DFT results

hexagonal SnInCa (P6_3/mmc, no. 194), at p = 2 GPa / r2SCAN / volume: 26 Å³ per atom
rhombohedral Sn2GeTe6 (R-3, no. 148) / r2SCAN (remark: doubtful: it includes the strain energy of another functional's geometry) / energy of formation: -0.1 eV per atom
orthorhombic Ge2SSe (Pmn2_1, no. 31) / rev-vdW-DF2 / calculated smallest direct gap: 1.079 eV [experiment: Ge2SSe (alloy, Pnma): smallest direct gap = 1.38 eV (polarised absorption and photoreflectance)]
melanothallite (Cu2OCl2) / PBEsol / density of states within about 0.2 eV of the Fermi level: 0.774 states/eV per atom
Pb3Hg2S2Te3 (Cm), -1.6% uniaxial strain along [010] / PBEsol / calculated band gap: 0.0 eV
rhombohedral BiSc2LiO6 (R3, no. 146), (0001)-plane biaxial strain: -2.25%, cell clamped out of plane / optB88-vdW / calculated smallest direct gap: 2.723 eV
beta-InSe (P63/mmc) / rVV10 (remark: without LO-TO splitting) / top optical phonon: 212 cm⁻¹ [experiment: highest zone-centre phonon = 227 cm⁻¹ (micro-Raman at room temperature)]
tetragonal Ag4LaBa3 (P4/mmm, no. 123) / HSE12s / density of states within about 0.2 eV of the Fermi level: 0.784 states/eV per atom
W3Ta2NbAl2 (Pm) / LDA (remark: doubtful: it includes the strain energy of another functional's geometry) / energy of formation: -0.1 eV per atom
tetragonal ZnPb4Se2Te3 (I4mm, no. 107) / r2SCAN (remark: doubtful: the gap is so narrow that the bands may be inverted) / hole mass (harmonic mean over directions): 0.261 m_e
trigonal WTaCN (P3m1, no. 156) / PET-MAD-S 1.6 (machine-learned potential) (remark: doubtful: it relaxed to a cell whose proportions differ from the given one's by over 8%; without LO-TO splitting) / top optical phonon: 716 cm⁻¹
orthorhombic GePbMg2O4 (Pmm2, no. 25) / rev-vdW-DF2 / energy of formation: -1.8 eV per atom
Ni5Ag4 (I4/mmm) / LAK / net moment: 0.4 μB per atom
monoclinic DyHO2 (P2_1/m, no. 11), in the SmHO2 lattice / PBEsol / largest spin moment on one atom: 4.848 μB [experiment: unstrained DyHO2 (monoclinic, P21/m): ordered moment = 9.4 μB (for Dy, 4.2 K)]
monoclinic Se2F (C2/m, no. 12) / vdW-DF3-opt1 / calculated band gap: 0.0 eV
hexagonal NiRh3 (P6_3/mmc, no. 194) / PBEsol (remark: doubtful) / energy of formation: 0.1 eV per atom